Computed values

- GaAs in F-43m, on the lattice of GaP: PET-OMat-S (machine-learned potential) (remark: without LO-TO splitting) highest optical phonon frequency at Γ 296 cm⁻¹ [expt.: unstrained GaAs (F-43m): highest zone-centre phonon = 269 cm⁻¹ (far-infrared ellipsometry)]
- trigonal Hg2ZnSTe2 in #156: Stillinger-Weber (force field) (remark: without LO-TO splitting) highest optical phonon frequency at Γ 391 cm⁻¹
- tetragonal Al9RuAgIr in #99: MACE-MPA-0 (machine-learned potential) (remark: without LO-TO splitting) highest optical phonon frequency at Γ 326 cm⁻¹
- IrCoAl2 in P4/mmm: SevenNet-0 (machine-learned potential) (remark: without LO-TO splitting) highest optical phonon frequency at Γ 382 cm⁻¹
- orthorhombic ZnTa2Si in #47, using the Ta2ZnGe cell parameters: PET-OMat-S (machine-learned potential) (remark: without LO-TO splitting) highest optical phonon frequency at Γ 280 cm⁻¹
- Ge3Si in P3m1: optB86b-vdW (remark: without LO-TO splitting) highest optical phonon frequency at Γ 383 cm⁻¹
- hexagonal RhLi in #187, -3% biaxial strain parallel to (0001): DFT-LDA (remark: without LO-TO splitting) highest optical phonon frequency at Γ 475 cm⁻¹
- VTi3Si4 in Pmmm: PET-OMat-S (machine-learned potential) (remark: without LO-TO splitting) highest optical phonon frequency at Γ 398 cm⁻¹
- orthorhombic Ir2RuTiO8 in #47: MACE-MPA-0 (machine-learned potential) (remark: without LO-TO splitting) highest optical phonon frequency at Γ 674 cm⁻¹
- tetragonal FeMn in #123, -3% biaxial strain parallel to (100): GGA-PBEsol (remark: doubtful; without LO-TO splitting) highest optical phonon frequency at Γ 218 cm⁻¹
- trigonal GaInPSb in #156: PET-OMat-S (machine-learned potential) (remark: without LO-TO splitting) highest optical phonon frequency at Γ 309 cm⁻¹
- rock-salt TiN in Fm-3m: GGA-PBE (remark: without LO-TO splitting) highest optical phonon frequency at Γ 506 cm⁻¹
- orthorhombic Ge2SSe in #31: DFT-LDA (remark: without LO-TO splitting) highest optical phonon frequency at Γ 285 cm⁻¹
- Cd2Si2S3Te3 in C2/m: DFT-LDA (remark: without LO-TO splitting) highest optical phonon frequency at Γ 417 cm⁻¹
- orthorhombic NbTaSb2 in #44: SevenNet-l3i5 (machine-learned potential) (remark: doubtful: it relaxed to a cell whose proportions differ from the given one's by over 8%; without LO-TO splitting) highest optical phonon frequency at Γ 213 cm⁻¹
- orthorhombic FeTiLa2O6 in #38: MACE-MPA-0 (machine-learned potential) (remark: without LO-TO splitting) highest optical phonon frequency at Γ 718 cm⁻¹